Calculated properties

Crystal; Symmetry; System; Theory; Result; experiment
CuMg2GaSe4; I-42m; -; r²SCAN; volume 24 Å³ per atom; -
Ag2HgSiTe3Se; Cm; vacancy on the tellurium sublattice; the study of a defect in DD-RSH-CAM (with r2SCAN+rVV10's lattice and size correction); "distance of the anion vacancy's deepest level from a band edge, by DD-RSH-CAM 0.28 eV; defect's donor level by DD-RSH-CAM, below the conduction-band bottom 0.79 eV"; -
CaBeSe2; I-42d; -; HSE06; net magnetic moment 0.0 μB per atom; -
YAlSe3; Pm; -; the study of doping limits (r2SCAN+rVV10, against HSE06's band edges); "n-type doping limit below the conduction-band bottom -0.24 eV; p-type doping limit above the valence-band top 0.41 eV"; -
YFe4Al8; I4/mmm; -; r²SCAN; bulk modulus 118 GPa; -
HgCd7Te8; F-43m; -; r²SCAN; electronic permittivity by r2SCAN 8.12; -
Ba4BiAsO; I4mm; -; G0W0 from r2SCAN (with r2SCAN's spin-orbit coupling added); "computed least direct gap by G0W0 with spin-orbit coupling 1.08 eV; computed excess of the least direct gap over the band gap by G0W0 with spin-orbit coupling 0.00 eV"; -
MgFe47Ge16; I4/mmm; -; r²SCAN; net magnetic moment 1.9 μB per atom; -
Ac4N3; R-3m; -; r2SCAN+D4; "density 9.27 g/cm³; energy above competing phases 2 meV/atom; states at Fermi level 0.38 per eV per atom"; -
Y4Ni3Zn; Pmm2; -; r²SCAN; formation energy -0.4 eV per atom; -
Nb2Mo2AlC3; P63/mmc; -; r²SCAN; net magnetic moment 0.0 μB per atom; -
Ca3Ni2As3; Cmcm; (010) surface; BEEF-vdW, on RPBE's structures; "adsorption energy of H by BEEF-vdW 0.05 eV; adsorption energy of S by BEEF-vdW -1.70 eV; adsorption energy of H less that of S by BEEF-vdW 1.75 eV"; -
Sc4SiS2; Cmcm; -; r²SCAN; net magnetic moment 0.0 μB per atom; -
InAlSe3; P6_1; -; HSE06; computed band gap 2.6 eV; -
Ti2Te; Pnma; -; PBEsol; formation energy -0.5 eV per atom; -
Cs2ZnSnTe4; I-42m; -; r2SCAN+rVV10; volume 38 Å³ per atom; -
V5Si4(120); Pnma; -; r²SCAN; work function 4.4 eV; -
black dioptase (CuSiO3); R-3; -; r2SCAN+U+rVV10; computed least direct gap 2.61 eV; band gap 3.52 eV (dehydrated dioptase, powder, 300 K, UV-VIS reflectance)
Be2Sn2AsP3; C2; interstitial copper; the study of a defect (r2SCAN, against HSE06's band edges); "defect's formation energy in mid-gap, under the growth that favours it 1.55 eV; interstitial's formation energy in mid-gap, from its element 1.55 eV"; -
Ag8Zn3Sc4VF28; P-1; -; r²SCAN; "density 4.93 g/cm³; energy above competing phases 66 meV/atom; cohesive energy 4.36 eV/atom"; -
Ti3Al7; C2/m; -; r²SCAN; net magnetic moment 0.0 μB per atom; -
RbInTe2; I4/mcm; -; the study of doping limits (r2SCAN+rVV10, against HSE06's band edges); n-type doping limit below the conduction-band bottom -0.389 eV; -
Lu11Y12ZrO26(O2)11; P1; -; r²SCAN; "density 7.12 g/cm³; energy above competing phases 39 meV/atom; cohesive energy 6.53 eV/atom"; -
alpha-CdCrO4; -; -; HSE06; "computed least direct gap 3.53 eV; computed band gap with spin-orbit coupling 3.53 eV"; -
Fe3Ni2N; P4132; -; r2SCAN+rVV10; "largest atomic moment 2.58 μB; magnetisation 1.81 T; size of the spin polarisation at Fermi level 85 %; lead of parallel spins over the best other order 109 meV per magnetic atom"; -
ThCoSi3; I4mm; -; r²SCAN; formation energy -0.6 eV per atom; -
Co2NbGa(331); Fm-3m; -; r2SCAN+rVV10; work function 4.5 eV; -
CuPt-ordered Ga0.5Al0.5As; -; -; an optimally tuned hybrid with spin-orbit coupling; computed band gap 1.9 eV; -
HfZr; P-6m2; (10-11) surface; r²SCAN; adsorption energy of whole H2 in r2SCAN -0.48 eV; -
CdSnAsP; I2_12_12_1; interstitial copper; the study of a defect (r2SCAN+rVV10, against HSE06's band edges); "defect's formation energy in mid-gap, under the growth that favours it 0.86 eV; interstitial's formation energy in mid-gap, from its element 0.84 eV"; -
HfSn15H64; P1; -; rev-vdW-DF2; net magnetic moment 0.0 μB per atom; -
ThFeCo4Si3; P6_3/m; -; r²SCAN; formation energy -0.4 eV per atom; -